First-principles data

[GGA-PBE] monoclinic ZrTi2VO8 (No. 8) (remark: doubtful): hole effective mass (harmonic mean over directions) = 4.362 m_0
[r²SCAN] CsKCrO3 (Cmce): net magnetization = 0.00 μ_B/atom
[GGA-PBE] tetragonal ordered Sn0.0625Ge0.0625Si0.875 (No. 111): effective mass of electrons = 0.27 m_0
[rev-vdW-DF2] ScGe2SbSe5 (P3m1): heat of formation = -0.65 eV atom⁻¹
[PET-OMat-S (machine-learned potential)] rhombohedral ordered Sc0.5In0.5N (No. 166), +2.4% biaxial strain parallel to (0001): V/N = 12.7 Å^3/atom
[LDA] rhombohedral ordered InSe0.5S0.5 (No. 160) (remark: doubtful: the gap is so narrow that the bands may be inverted): effective mass of electrons = 0.06 m_0
[EAM (force field)] C16 Zr2Ni (No. 140), +3% biaxial strain parallel to (001): ΔE vs. the undeformed cell = 13.77 meV per atom, average in-plane stress (σxx + σyy)/2 (tensile > 0) = 3.965 GPa
[GGA-PBE] cubic Ta (No. 225): mass per unit volume = 16.00 g cm⁻³, mean NN distance = 2.984 Å, cell length a = 4.220 Å, average nearest-neighbor distance at the 12-coordinate Ta site = 2.984 Å; vs lab value: Ta (Im-3m): density 16.6 g/cm³ (bulk)
[GGA-PBE] trigonal PtCo2Ni (No. 156): net magnetization = 1.11 μ_B/atom
[LDA] Sn2Mo2S7Se (P3m1): V/N = 19.1 Å^3/atom
[GFN1-xTB (tight binding)] Ga2AlAs3 (P3m1): Debye temperature (elastic) = 286.4 K
[GW (G0W0 from PBE)] rhombohedral GeSe (remark: doubtful: the step to a band edge, which was taken from another method's bands, may not hold here): calculated E_gap = 0.22 eV; vs lab value: GeSe (Pnma): band gap 1.0 eV (single crystal, optical absorption)
[PBE+D2] trigonal TiNb2N3 (No. 164): electronic density of states near the Fermi level (within about 0.4 eV) = 0.464 states/eV per atom
[PET-OMat-S (machine-learned potential)] B2 NiTi: relative energy E_rel (reference: P21/m structure) = 39.48 meV per atom
[GGA-PBE] orthorhombic CsKFe4As4 (No. 65), -1.5% [100] uniaxial strain: net magnetization = 0.32 μ_B/atom
[HSE] rhombohedral Ga2O3 (No. 160), lattice fixed to that of Al2O3: calculated E_gap = 5.05 eV; vs lab value: unstrained Ga2O3 (C2/m): band gap 4.8 eV (approximate)
[GGA-PBEsol] Nb4AsP3 (P1): calculated E_gap = 0.00 eV
[GGA-PBE] hexagonal InS (No. 194): V/N = 23.1 Å^3/atom; vs lab value: InS (Pnnm): volume 23.29 Å³/atom (diffraction)
[PET-OMat-S (machine-learned potential)] monoclinic SrNiSi2O6 (No. 15): lowest q = 0 optical phonon frequency ν_opt (minus sign if imaginary) = 39.96 cm^-1
[rVV10] monoclinic ordered Sb2S1.5Te1.5 (No. 12): heat of formation = -0.19 eV atom⁻¹
[PET-OMat-S (machine-learned potential)] Ti2NiSi (I-4m2): V/N = 14.1 Å^3/atom
[SCAN] In2Cd (I4/mmm), on the lattice of Hg2Cd: electronic density of states near the Fermi level (within about 0.2 eV) = 0.432 states/eV per atom
[WC] hexagonal CaMg14Nb (No. 187), +0.8% biaxial strain parallel to (0001): electronic density of states near the Fermi level (within about 0.4 eV) = 0.606 states/eV per atom
[HSE] PbSb2O6-type CaSb2O6 (P-31m): calculated direct band gap = 4.878 eV